Ga$_{2}$AlTe$_{3}$ [#12], -2.4% uniaxial strain parallel to [010]
functional: HSE06+D3(BJ)
computed smallest direct gap: 2.162 eV

LiScC [#216]
functional: DD-RSH-CAM
computed smallest direct gap: 1.658 eV

Al$_{4}$NP$_{2}$As [#25], uniaxially strained by +1% along [001], zero transverse strain
functional: DFT-HSE06
computed smallest direct gap: 1.502 eV

LaCuSnS3 [P21/m], -2% biaxial strain in the (001) plane
functional: vdW-DF-cx
computed smallest direct gap: 1.575 eV

3R-AgInO$_{2}$, uniaxially strained by -3% along [11$\bar{2}$0], zero transverse strain
functional: DSH
computed smallest direct gap: 3.342 eV
measured: unstrained AgInO2 (3-layer polytype, R-3m): smallest direct gap = 3.0 eV (powder, diffuse reflectance)

RbKSeS [#156]
functional: rMS-RPBEl
computed smallest direct gap: 1.828 eV

ordered AlP$_{0.5}$Sb$_{0.5}$ [#160], 4 GPa
functional: GW (G0W0@r2SCAN)
computed smallest direct gap: 1.429 eV

Zr$_{3}$N$_{4}$ [#166], (0001) plane strained biaxially by +1.6%, remaining dimensions unchanged
functional: DD-RSH-CAM
computed smallest direct gap: 2.095 eV
measured: unstrained Zr3N4 (cubic (c-Zr3N4), I-43d): band gap = 1.6 eV

Ag2POF5 [Imm2]
functional: r2SCAN+D3(BJ)
computed smallest direct gap: 2.423 eV

scheelite HfGeO$_{4}$, +2.4% uniaxial strain parallel to [100]
functional: MN15
computed smallest direct gap: 8.248 eV

ScInGaN3 [P3m1], at 12 GPa
functional: QSGW
computed smallest direct gap: 3.623 eV

ordered Cs$_{0.5}$K$_{0.5}$F [#166]
functional: CAM-B3LYP
computed smallest direct gap: 10.82 eV